Compound  Space group  Case  Method  Remark  Result  experiment
niobium(V) oxide  I4/mmm  -  GGA-PBE  -  average volume per atom 19.0 A^3/atom  Nb2O5 (C2/c): volume 11.91 Å³/atom (diffraction)
ScInN2  P3m1  +1.5% biaxial strain in the (0001) plane  LDA  -  calculated VBM–CBM gap 1.31 eV  -
Pt  Fm-3m  -  GGA-PBE  -  single-crystal elastic constant C44 63.42 GPa  C44 76.5 GPa (fcc)
H2TiWO6  R3  -  GGA-PBEsol  -  hole eff. mass (directional harmonic avg.) 0.973 m0  -
titanium monocarbide  P63mc  -  GFN1-xTB (tight binding)  -  average volume per atom 10.6 A^3/atom  TiC (Fm-3m): volume 10.13 Å³/atom (diffraction)
beta-cristobalite silicon dioxide  I-42d  +0.5% biaxial strain in the (001) plane  GW (G₀W₀@PBE)  -  calculated VBM–CBM gap 8.82 eV  unstrained SiO2 (amorphous): band gap 8.9 eV (approximate)
lithium cadmium manganese oxide (Li2CdMn3O8)  R-3m  -  HSE03  -  calculated VBM–CBM gap 2.69 eV  -
ordered Cd0.25Mg0.75O  Cm  -  PET-OMat-S (machine-learned potential)  without LO-TO splitting  highest optical phonon frequency at Γ 532 cm-1  -
CdZnO2  P-4m2  +0.5% biaxial strain in the (100) plane  GGA-PBE  -  E_strain 0.313 meV per atom; average in-plane normal stress (+ tensile, − compressive) 0.797 GPa  -
titanium mononitride  -  -  LDA  -  average volume per atom 9.1 A^3/atom  volume 9.51 Å³/atom (diffraction)
zirconium niobium oxide (ZrNbO4)  R-3m  -  GGA-PBEsol  -  DOS near E_F (about ±0.2 eV) 0.911 states/eV per atom  -
gallium aluminum phosphide (Ga5AlP6)  C222  +2.4% biaxial strain in the (001) plane  GGA-PBEsol  doubtful  mean high-frequency relative permittivity 10.47; mean long-wavelength refractive index 3.236  -
ruthenium cobalt nickel silicide (RuCo2NiSi8)  P4/mmm  -  LDA  -  DOS near E_F (about ±0.4 eV) 0.359 states/eV per atom  -
NiCu4Al5  C2/m  -  PET-OMat-S (machine-learned potential)  -  lowest zone-centre optic mode frequency (negative when imaginary) 95.54 cm-1  -
magnesium lanthanum yttrium oxide (MgLaYO4)  I4mm  -  r²SCAN  -  average volume per atom 12.7 A^3/atom  -
CaMn2SbBi  P3m1  -  r²SCAN  -  largest local magnetic moment (spin contribution) 3.955 Bohr magnetons  -